{"compound": "bare Cu(111) slab", "system": "C atom (in C6H16NSi; bonded to H, N and 2 C; one of 2 alike) of reacted SiH3(NiPr2) (split into C6H16NSi (on Cu) and H (on Cu)), adsorption density 1.14 nm⁻²", "method": "r2SCAN+rVV10", "remark": "other products may be lower", "length of the C–H bond [Å]": 1.09, "length of the C–N bond [Å]": 1.47, "carbon–carbon bond length [Å]": 1.53, "vertical position with respect to the top non-H surface atom prior to adsorption [Å]": 4.4}
{"compound": "the gas-phase ion-pair formation e⁻ + PHMe2 → PHMe⁺ + CH3⁻ + e⁻", "method": "PBE0-D3(BJ)//ωB97X-D3(BJ)", "remark": "not checked against measurements", "reaction threshold energy from thermochemistry at 0 K [eV]": 11.86}
{"compound": "amorphous SiO2 with 4.1 OH per nm²", "system": "reaction [CHO2]* + MoCl5 → Cl* + [CHO2]MoCl4 at a full inhibitor layer of HCOOH (bound by HCOOH + OH* → CHO2* + H2O; 4.1 per nm²), 1.45 nm² cell, gas at 10 Pa", "method": "transition-state theory on rev-vdW-DF2//r2SCAN+rVV10", "remark": "not checked against measurements; an unconfirmed saddle; one patch of a glass that a learned potential made; the slab has a lower form; with estimated vibrations", "log₁₀ of the net reaction rate per surface site (s⁻¹) at 250 °C, side reactions ignored": -4.5, "log₁₀ of the net reaction rate per surface site (s⁻¹) at 400 °C, side reactions ignored": -3.7, "log₁₀ of the net reaction rate per surface site (s⁻¹) at 550 °C, side reactions ignored": -3.1}
{"compound": "ordered Mg0.5Cd0.5Ag", "space_group": "Fm-3m, #225", "method": "PBEsol", "cell parameter a [Å]": 6.5833, "experimental value": "a = 6.639 Å (diffraction)"}
{"compound": "wurtzite GaN", "space_group": "P63mc", "system": "interstitial Ru", "method": "DD-RSH-CAM", "remark": "a lower state may be missing; a charge may not be stable; this method missed its lab check on levels", "ZPL (h⁺ capture at q = +1) [eV]": 3.00, "d_FC (hole capture, initial charge state +1) [eV]": 0.95, "mean phonon energy of the q → q + 1 hole-capture transition with q = +1 [meV]": 66, "lower-bound Huang-Rhys factor for capture of a hole by the defect with charge +1": 14.3, "classical barrier height E_b for nonradiative h⁺ capture at q = +1 [eV]": 1.12, "vertical emission energy for radiative hole capture by the +1 state [eV]": 2.06}
{"compound": "amorphous form of InGaZnO4", "system": "In atom (neighbours O at 2.11, 2.15, 2.17, 2.19 and 2.24 Å; nearest metal Zn at 3.13 Å; 2.07 Å from the defect) with the most spin in its sphere at an O vacancy (charge +1; the missing O was bonded to 3 In and 1 Ga; nearest metals In at 2.1 Å, In at 2.3 Å, Ga at 2.3 Å, In at 2.5 Å and Ga at 3.4 Å)", "method": "r2SCAN", "remark": "a learned potential made the glass; it may ionize in a larger cell; this form is never the stable one in HSE06", "s-channel spin population in the atom's projector augmented-wave sphere [electrons]": 0.043, "p-orbital spin population in the atom's PAW sphere [electrons]": 0.017, "spin-up minus spin-down d occupation in the atom's PAW sphere [electrons]": 0.003}
{"compound": "reaction Rh(acac)3(g) + 9 NH3(g) → Rh(s) + 9 HCN(g) + 6 CO(g) + 39/2 H2(g)", "system": "acac: acetylacetonate", "method": "ωB97M-V with measured sublimation enthalpies", "remark": "this method missed its lab check", "heat of reaction at 298 K (ΔH) [eV]": 22.25}
{"compound": "H-terminated Si(001)-(2×1)", "system": "reaction H* + H* → H2(g) (recombinative desorption) at the two atoms of one dimer (Si-H and Sn-H), 2.36 nm² supercell", "method": "RPBE//r2SCAN+rVV10", "remark": "r2SCAN+rVV10 missed its lab check on barriers; a higher saddle may lie on the way; the surface rearranged as it relaxed", "barrier height [eV]": 1.67, "reverse barrier from the adsorbed products [eV]": 0.61}
{"compound": "slab model of the tetragonal HfO2 (100) surface (P42/nmc, free-standing, 8 cation layers)", "system": "indexed with a = 3.6 Å, b = 3.6 Å, c = 5.2 Å, 1 × (O → 2 F) per 37 Å² surface cell on each side", "method": "PBEsol on r2SCAN+rVV10 geometries", "remark": "not checked against measurements; it may have no barrier to the lower form; only metastable", "surface formation energy (mean of both faces, relative to the crystal and free HF and H2O at 0 K) [J m⁻²]": 0.4, "energy above the monoclinic bulk (space group P21/c), with HF and H2O referenced to the free molecules at 0 K [meV per cation]": 239.4, "magnitude of the vacuum-level step across the film [eV]": 0.60}
{"compound": "trisilylamine adsorbed on hydroxylated anatase TiO2(001), with 4.7 terminal OH per nm²", "system": "0.78 intact molecules per nm²", "method": "HSE06-D3//r2SCAN+rVV10", "remark": "not checked against measurements; the real surface's reconstruction is left out", "electronic adsorption energy ΔE_ads, exothermic negative [eV]": -1.00}
{"compound": "decomposition of surface-bound CH3CH2O to surface-bound CH3CHO and hydrogen adatom on Mo(110)", "method": "rev-vdW-DF2", "length of the breaking C-H bond in the transition state [Å]": 1.56, "magnitude of the imaginary vibrational wavenumber at the saddle point, slab kept rigid [1/cm]": 948, "net Bader charge of the adsorbate at the transition state [e]": -0.81, "change in forward activation energy on including zero-point energy [eV]": -0.19}
{"compound": "gaseous GeF4(NMe3)", "system": "name: tetrafluoro(trimethylamine)germanium", "method": "binary-encounter-Bethe (BEB) theory on Hartree-Fock orbitals with an ωB97M-V threshold", "remark": "not checked against measurements", "maximum total ionisation cross section by electron impact [Å²]": 15.1, "peak position of the electron-impact ionization cross section [eV]": 98}
{"compound": "β-Si3N4", "space_group": "P6_3/m, #176", "system": "N-on-Si antisite defect (NSi), total magnetization (μB): 1 for q = 0, 0 for q = -1, metastable minimum for q = 0", "method": "DD-r2SCAN", "remark": "such values missed their lab check", "luminescence band width at 0 K for capture of an electron by the defect with charge 0 [eV]": 0.70, "0 K emission peak width (FWHM) for capture of a VBM hole by the -1 charge state [eV]": 0.66}
{"compound": "(010)-oriented monoclinic HfO2 between two (001)-oriented TiN electrodes with O added at an areal density of 3.7 nm⁻²", "system": "O atom (bonded to 1 Al at 1.84 Å and 2 Hf at 2.04 to 2.22 Å; bonded to the added Al; 2.0 Å into the monoclinic HfO2(010) from the electrode's outer plane) at Al on Ti's site (in the electrode's outer plane) in a stack", "method": "LAK ΔSCF on r2SCAN geometries", "remark": "atoms' shifts narrowly missed their lab check; one small model of the interface", "O 1s BE shift vs. the same atom without the defect [eV]": 0.28}
{"compound": "the reaction Ru(acac)2(CO)2* + O* → Ru(acac)2(CO)* + CO2* on Ru(0001)", "system": "acac: acetylacetonate", "method": "r2SCAN+rVV10//rev-vdW-DF2", "remark": "this method puts whole depositions too far uphill", "reaction energy with each species adsorbed separately [eV]": -0.05}
{"compound": "Mo(NH3)Br3* → Mo(NH2)Br3* + H* on the Mo/N-terminated β-Mo2N(001) surface", "method": "optB88-vdW//rev-vdW-DF2", "remark": "this method puts whole depositions too far uphill", "reaction energy with each species adsorbed separately [eV]": -0.95}